Computed values

Ge4S5Se3 (#156), sheared by +2.4% between the [1-100] and [0001] axes by PBE+D3(BJ) => calculated energy band gap 0.00 eV
ZrMnSi (zirconium manganese silicide) (#62), without spin polarization by PBE (remark: doubtful: it includes the strain energy of another functional's geometry) => energy difference ΔE with respect to the ferromagnetically initialised state 212.6 meV per Mn atom
hcp elemental chromium by TPSS => density of states within about 0.2 eV of the Fermi energy 1.452 states/eV per atom, mean magnitude of the group velocity on the Fermi surface 3.367 10⁵ m/s, ΔE vs. BCC 441.5 meV/atom
Hg5Se4Te (#119) by PET-OMAD-S (machine-learned potential) => C44 18.27 GPa, Poisson's ratio (Hill) 0.380, polycrystalline longitudinal sound velocity 2.822 km s⁻¹, transverse acoustic velocity vT in polycrystalline form 1.243 km s⁻¹, θD^el 134.5 K
Ba2ZrSnO6 (barium zirconium tin oxide) (#225), pressurized to 2 GPa by rigid-ion Morse (force field) => V/N 14.2 Å3/atom
GaCsSeTe (#69) by PET-OMAD-S (machine-learned potential) => softest optical mode frequency at q = 0 (negative if unstable) 33.79 cm-1
SnGe3Se3Te (#123) by MACE-MPA-0 (machine-learned potential) => VRH shear modulus G 27.69 GPa, VRH Young's modulus 71.11 GPa, C11 141.1 GPa, C12 12.18 GPa, C13 12.30 GPa, C33 137.9 GPa
BaCaTi2O6 (barium calcium titanium oxide) (#44), under biaxial strain of +2% in the (001) plane by MACE-MPA-0+D3(BJ) (machine-learned potential) => V/N 12.6 Å3/atom
TaNbAs2 (tantalum niobium arsenide) (#44), biaxially strained by +2.4% in the (100) plane, cell otherwise fixed by MACE-MPA-0+D3(BJ) (machine-learned potential) => E(ε) − E(0) 25.98 meV/atom, direction-averaged in-plane stress σip (positive for tension) 9.486 GPa
LiPd4HgAl2 intermetallic (#166) by r²SCAN+rVV10 => density of states within about 0.2 eV of the Fermi energy 0.347 states/eV per atom
GeSSe (#156) by PBE+D3(BJ) => V/N 20.8 Å3/atom
NaCuInGaO4 (P3m1) by PBEsol => electronic density of states at the Fermi level N(EF) 0.147 states/eV per atom
GaN (gallium mononitride) by B3LYP => calculated energy band gap 3.18 eV; vs measured: band gap 3.5 eV (wurtzite)
Si7C (#38), under biaxial strain of -1.2% in the (001) plane by GFN1-xTB (tight binding) => V/N 18.8 Å3/atom
TiNa4P2O9 (#67), +2% uniaxial deformation along [001] by PBEsol => softest optical mode frequency at q = 0 (negative if unstable) -82.79 cm-1
AlGaO3 (aluminum gallium oxide) (#161) by PBEsol => theoretical density 5.280 g cm⁻³, mean distance to the closest neighbouring atom 1.885 Å, lattice parameter along the a axis 4.888 Å, c-axis lattice parameter 13.20 Å, ⟨dNN⟩ (Al site, 6-fold coordination) 1.923 Å
Rh (elemental rhodium), pressurized to 5 GPa by MS2 => density of states within about 0.2 eV of the Fermi energy 1.156 states/eV per atom, mean magnitude of the group velocity on the Fermi surface 6.544 10⁵ m/s
NaCl-type gallium monoarsenide by PET-OMat-S (machine-learned potential) => VRH shear modulus G 18.96 GPa, VRH Young's modulus 51.45 GPa, energy relative to wurtzite 322.8 meV/atom, Poisson's ratio (Hill) 0.357, polycrystalline longitudinal sound velocity 3.725 km s⁻¹, transverse acoustic velocity vT in polycrystalline form 1.757 km s⁻¹; vs measured: GaAs (F-43m): shear modulus 46.6 GPa, Young's modulus 116 GPa, Poisson's ratio 0.24, longitudinal speed of sound 5.15 km/s (acoustic velocity for backward Brillouin scattering), transverse speed of sound 3.35 km/s (single crystal, 300 K, piezoelectrically active shear mode)
Ta2O5 (ditantalum pentoxide) (#65), +1.5% uniaxial deformation along [010] by PBE0@PBE => calculated direct band gap 5.279 eV; vs measured: unstrained Ta2O5 (Amm2): band gap 4.0 eV (powder, diffuse reflectance)
Cs2SeBr6 (Fm-3m), -2.4% uniaxial strain along [111] by HSE06@PBE => calculated direct band gap 3.058 eV
ZnTe (zinc telluride) (#186) by HSE06@PBE => calculated direct band gap 2.213 eV; vs measured: ZnTe (sphalerite, F-43m): band gap 2.2 eV
KNbO3 (potassium metaniobate) (#221), under biaxial strain of -0.75% in the (110) plane by PBE => E(ε) − E(0) 1.933 meV/atom, direction-averaged in-plane stress σip (positive for tension) -2.788 GPa
InCuO (indium copper oxide) (#39) by PBEsol => density of states within about 0.4 eV of the Fermi energy 0.191 states/eV per atom
WMoN2 (tungsten molybdenum nitride) (#25), under biaxial strain of -1% in the (100) plane by PBE => largest N–ligand distance in the first coordination shell 2.212 Å, lattice strain perpendicular to the (100) planes 0.715 %